The (0001) surface of α-Ti (P63/mmc) (4.6 Å film) was studied in RPBE, where its density of states within about 0.2 eV of the Fermi level equals 2.090 states/eV per atom.
Fe substituting for Ru in FeSi-type RuSi (P213) (1 in 32) was studied in DFT (PBE), where its calculated widest gap near the Fermi level equals 0.202 eV and its calculated gap between filled and empty levels equals 0.202 eV. When undoped RuSi (P213) is measured, the band gap is 0.31 eV (activated resistivity).